- trigonal CaMg2Sb2 (P-3m1, No. 164), (0001) slab, t_film = 22.4 Å: r2SCAN calculated smallest direct gap 2.197 eV
- tetragonal germanium (P4_32_12, No. 96), (001) slab, H-terminated 5.4 Å slab: PBE calculated smallest direct gap 1.938 eV
- cadmium stannate, (010)-cut slab, thickness ~10 Å, Ge replacing the outermost Cd atoms: HSE06 calculated smallest direct gap 3.261 eV
- β-silicon nitride, (0001) slab, t_film = 4.4 Å: HSE06@PBE calculated smallest direct gap 2.829 eV [measured: bulk Si3N4 (Fd-3m): band gap = 5.05 eV]
- monoclinic SnPtS4 (C2/m, No. 12), two-dimensional (2D) nanosheet, 2-layer slab: rev-vdW-DF2 calculated smallest direct gap 1.227 eV
- trigonal ordered Mg0.5Zn0.5S0.5Se0.5 (P3m1, No. 156), (11-20) slab, t_film = 6.1 Å: HSEsol calculated smallest direct gap 3.625 eV
- silica, (110)-cut slab, thickness ~12 Å, Se replacing the outermost O atoms: HSE06@PBE calculated smallest direct gap 3.874 eV
- rocksalt silver chloride (Fm-3m, No. 225), (110) slab, t_film = 3.8 Å: PW91 calculated smallest direct gap 1.779 eV [measured: bulk AgCl (Fm-3m): smallest direct gap = 5.1 eV (roughly, at an unstated temperature, from the absorption edge)]
- rhombohedral ordered In0.4Ga0.4Al0.2As (R3m, No. 160), (11-20) slab, t_film = 8.3 Å: PBEsol calculated smallest direct gap 1.135 eV
- SnGeBi4Te8 (C2/m), sheet, 1 layer: PW91 calculated smallest direct gap 1.067 eV
- orthorhombic ordered Ge0.5Si0.5O2 (C222_1, No. 20), (110) slab, t_film = 15.2 Å: PBE calculated smallest direct gap 3.984 eV
- trigonal ordered Al0.5Ga0.5N (P3m1, No. 156): HSE06@PBE calculated smallest direct gap 3.870 eV